As measured, InBr (Cmcm) has a volume of 32.67 Å³/atom (diffraction). Within r2SCAN+rVV10, orthorhombic InBr (space group Cmcm, orthorhombic) is found to have a mean atomic volume of 31.1 A^3/atom.
Within r²SCAN, Pu2C3-type Yb2C3 is found to have a D(E_F) of 0.52 per eV per atom.
Experiment gives Hf3Ir5B2 (P4/mbm) a volume of 14.25 Å³/atom (diffraction). Within r²SCAN, tetragonal Hf3Ir5B2 (space group P4/mbm, tetragonal) is found to have a mean atomic volume of 14.4 A^3/atom.
Within r²SCAN, Na3Li3HgCl8 (space group R-3m) is found to have a ΔH_f of -1.81 eV per atom.
Within r²SCAN, monoclinic PbEu(OH)2Br2 (space group Cm, monoclinic) is found to have a VBM offset between the two spin channels of 3.60 eV and a conduction band edge splitting ΔE_c between spin channels of 0.04 eV.
Within r²SCAN, cubic La2CdIn (space group Fm-3m, cubic) is found to have a ΔH_f of -0.53 eV per atom.
Ca2Ta2VO8 (space group C2/c) was studied in r2SCAN+U, where its spacing between the uppermost valence band and the next one of like spin equals 0.00 eV.
orthorhombic Y2Ru3Si5 (space group Ibam, orthorhombic) was studied in r²SCAN, where its average net Bader charge per Y atom equals 1.73 e, its average net Bader charge per Ru atom equals -1.19 e and its average net Bader charge per Si atom equals 0.02 e.